Relaxed structures from a DFT study of Ba on Ge's site in GeO2 (P42/mnm)

They can include metastable forms and reference structures, such as a clean host or a free molecule. Learned potentials proposed many of the starting structures, and made any amorphous part.

A periodic cell (BaGe31O64, charge -1, net moment 1 μB), relaxed in DD-RSH-CAM with forces of up to 0.41 eV/Å left:
96
Lattice="0 8.8233 -5.7402 8.8233 0 -5.7402 -8.8233 0 -5.7402" pbc="T T T"
O 1.014 7.81 -15.285
O -1.413 7.442 -14.324
O 0.836 3.585 -12.926
O -0.861 5.262 -12.901
Ge -2.208 6.613 -12.902
Ge 2.215 6.6 -12.892
O -3.591 7.959 -12.895
O 5.228 7.978 -12.926
O 0.85 7.964 -12.844
O 1.455 1.642 -11.473
O -1.338 3.025 -11.476
Ge -4.35 4.343 -11.456
Ge -0.014 4.39 -11.471
Ge 4.398 4.411 -11.483
O -3.058 5.745 -11.471
O 1.359 5.749 -11.464
O 7.154 7.358 -11.469
O -5.819 7.471 -11.485
O -1.378 7.465 -11.476
O 3.065 7.453 -11.464
Ge 0 8.816 -11.498
O -5.241 5.232 -10.059
O -3.584 7.966 -10.061
O 0.826 7.99 -10.087
Ge -2.148 2.139 -10.021
Ge 2.236 2.284 -10.03
O -3.537 3.529 -10.032
O 0.849 3.597 -10.015
O 5.26 3.551 -10.035
O 3.562 5.248 -10.018
O -0.859 5.269 -10.04
Ge -6.561 6.555 -9.954
Ge -2.21 6.621 -10.046
Ge 2.221 6.59 -10.049
Ge 6.523 6.573 -10.026
O 5.215 7.965 -10.013
O -0.884 0.876 -9.832
O 7.43 3.115 -8.651
Ge -4.42 0.01 -8.598
Ge 4.398 0.002 -8.61
O -3.099 1.365 -8.582
O 1.37 1.405 -8.583
O 5.701 1.384 -8.65
O -5.755 3.073 -8.621
O -1.374 3.091 -8.581
O 3.082 3.072 -8.589
Ge -4.401 4.39 -8.602
Ge -0.018 4.411 -8.598
Ge 4.438 4.373 -8.616
Ge 8.812 4.417 -8.611
O -7.393 5.646 -8.554
O -3.081 5.747 -8.622
O 1.418 5.683 -8.62
O 5.739 5.73 -8.587
O -5.651 7.381 -8.553
O 3.135 7.39 -8.624
O -1.406 7.469 -8.625
Ge -0.02 0.012 -8.533
O 1.038 7.837 -7.743
O -5.298 0.843 -7.178
O 3.553 0.852 -7.161
Ge -2.228 2.219 -7.176
Ge 2.202 2.2 -7.163
Ge 6.637 2.179 -7.204
Ge -6.591 2.298 -7.175
O -3.559 3.548 -7.194
O 5.286 3.527 -7.168
O 0.855 3.583 -7.154
O -5.26 5.249 -7.183
O -0.852 5.291 -7.176
Ge 2.35 6.465 -7.203
Ge -2.313 6.577 -7.173
O -0.867 0.858 -7.129
O 3.615 5.198 -7.145
Ba 0.311 8.484 -5.82
Ge -4.426 0.015 -5.739
Ge 4.423 0.005 -5.73
O 5.791 1.328 -5.736
O -3.094 1.375 -5.748
O 1.349 1.372 -5.737
O -5.673 3.135 -5.734
O -1.384 3.085 -5.748
O 3.07 3.05 -5.733
Ge -0.026 4.417 -5.739
O -3.149 5.658 -5.733
O 1.342 5.815 -5.746
O -0.9 0.891 -4.41
O -5.293 0.836 -4.301
O 3.545 0.851 -4.3
Ge -2.25 2.24 -4.32
Ge 2.196 2.205 -4.308
O 0.849 3.581 -4.323
O -0.847 5.286 -4.301
Ge -0.11 0.105 -3.01
O 1.341 1.41 -2.893
O -0.934 0.93 -1.695
